Calculated properties

DFT-PBEsol predicts that Bi2O2Se (#139) has a shear modulus (Hill average) of 34.71 GPa, a Young's modulus (Hill average) of 91.97 GPa, an elastic constant C11 of 164.3 GPa, an elastic constant C12 of 78.63 GPa and an elastic constant C13 of 47.80 GPa. In the lab, it shows a Young's modulus of 59.9 GPa.

WC gives AlCdTe4Tl (#82) a computed band gap of 0.49 eV.

DFT-PBEsol predicts that CsNbO3 (Amm2) (remark: without LO-TO splitting) has a highest zone-center phonon of 827 cm-1.

DFT-PBE gives GeMoPd (#189) (+3% biaxial strain in the (10-10) plane, other dimensions held) a density of states within about 0.2 eV of the Fermi level of 0.915 states/eV per atom, an energy relative to the unstrained cell of 32.97 meV/atom and a mean in-plane stress, positive in tension of 10.52 GPa.

GFN1-xTB (tight binding) gives rocksalt NV (#225) a bulk modulus of 158 GPa. Measurements on NV (Fm-3m) find a bulk modulus of 268 GPa (single crystal, film, Voigt-Reuss-Hill average of measured single-crystal elastic constants).

DFT-HSE06 predicts that a 2D sheet of PbSe (+2% biaxial strain in its plane) has a computed band gap of 1.82 eV.

DFT-PBE gives a sheet of In2GaSe3 an electron affinity of 4.12 eV.

DFT-r2SCAN gives Pb2SSe (P4/mmm) (at 2 GPa) a computed band gap of 0.43 eV. Measurements on PbS0.5Se0.5 (alloy, Fm-3m) at ambient pressure find a band gap of 0.33 eV (300 K).

DFT-PBEsol predicts that AsBInP (#156) (-1.6% biaxial strain in the (10-10) plane) has a density of states within about 0.2 eV of the Fermi level of 0.078 states/eV per atom, an energy relative to the unstrained cell of 6.061 meV/atom and a mean in-plane stress, positive in tension of -3.246 GPa.

DFT-PBEsol predicts that a 2D sheet of GaSe has an electron effective mass of 0.15 m_e.

AM05 predicts that O9Pb3Sn2Ti (#6) (+1.6% biaxial strain in the (001) plane) has a computed band gap of 1.35 eV.

DFT-PBE gives KNa2S3 (#38) (+2.25% uniaxial strain along [100]) a hole mass (harmonic mean over directions) of 1.441 m_e, an energy relative to the unstrained cell of 1.123 meV/atom and a uniaxial stress, positive in tension of 0.723 GPa.

AM05 gives SnGe (F-43m) (remark: doubtful) a density of states within about 0.2 eV of the Fermi level of 0.034 states/eV per atom.

PET-MAD-S 1.6 (machine-learned potential) gives GaIn2N3 (#156) a volume of 14.2 Å³/atom.

DFT-PBEsol predicts that GeO2 (C2221) (+2% biaxial strain in the (001) plane) has an electron effective mass of 0.49 m_e.

DFT-PBE gives Ba4Ni9In13 (P-6m2) a volume of 22.1 Å³/atom.

vdW-DF-cx predicts that BiLiO3 (#148) (on the lattice of LiNbO3) has a computed smallest direct gap of 1.296 eV. As measured, unstrained BiLiO3 (Pccn) has an optical gap of 1.63 eV (diffuse reflectance).

DFT-PBEsol gives MoN (#194) (-1.6% biaxial strain in the (0001) plane) a lattice constant a of 2.787 Å, a lattice constant c of 11.40 Å, a density of 9.523 g/cm³, a mean distance to the nearest neighbour of 2.134 Å, a shortest distance from N to its first shell of neighbours of 2.119 Å and a longest distance from N to its first shell of neighbours of 2.180 Å. In the lab, unstrained MoN (hexagonal) shows a density of 9.18 g/cm³ (theoretical (full) density).

DFT-PBE predicts that AgAl2Co (#123) (spins ferromagnetic) has a magnetic moment of 0.13 μB/atom.

DFT-PBEsol gives hexagonal FeO3Y (#194) (no spin) a volume of 11.7 Å³/atom. Experimentally, FeO3Y (Pnma) has a volume of 11.19 Å³/atom (diffraction).

DFT-r2SCAN predicts that rocksalt CeN has a mean Fermi velocity of 2.304 10⁵ m/s.

WC gives LiMnO4P (#62) (remark: not the ground state) a largest spin moment on one atom of 4.108 μB. In the lab, it shows an ordered moment of 4.29 μB (olivine, for Mn).

DFT (LDA) gives a 2D sheet of HfS6Zr2 (+3% uniaxial strain in its plane, at right angles to a shortest lattice vector) an electron affinity of 5.50 eV.

MACE-MPA-0+D3(BJ) (machine-learned potential) predicts that Ga4AsPSb2 (P-4m2) (+2.25% shear strain between [110] and [001]) has an energy relative to the unstrained cell of 1.784 meV/atom and a shear stress of 1.020 GPa.

MACE-MPA-0 (machine-learned potential) predicts that Cu2GaAlO4 (P-3m1) has a bulk modulus of 151 GPa.

MACE-MPA-0+D3(BJ) (machine-learned potential) gives Sr3ZrTi2O9 (P-3m1) a formation energy of -3.40 eV/atom.

DFT-PBEsol predicts that La2ReO5 (I4/m) (-0.5% uniaxial strain along [110]) has a volume of 14.7 Å³/atom.

DFT-PBE predicts that a sheet of MoSSe (+1.6% uniaxial strain in its plane, at right angles to a shortest lattice vector, other dimensions held) (remark: doubtful) has an ionization potential of 5.98 eV.

rev-vdW-DF2 predicts that cubic perovskite CaO3Ti has a computed band gap of 1.87 eV. Experiment gives CaO3Ti (Pnma) a band gap of 3.2 eV (powder, 295 K, UV-vis absorption).

DFT-PBE gives FePd6Ag (P4/mmm) a volume of 15.3 Å³/atom.

DFT-r2SCAN predicts that GaInO6Sc2 (#8) (-1.5% uniaxial strain along [010]) has a computed band gap of 3.85 eV.

DFT-r2SCAN predicts that B2 YZn (#221) has a volume of 22.6 Å³/atom. In experiments on YZn (Pm-3m), the volume is 22.56 Å³/atom (diffraction).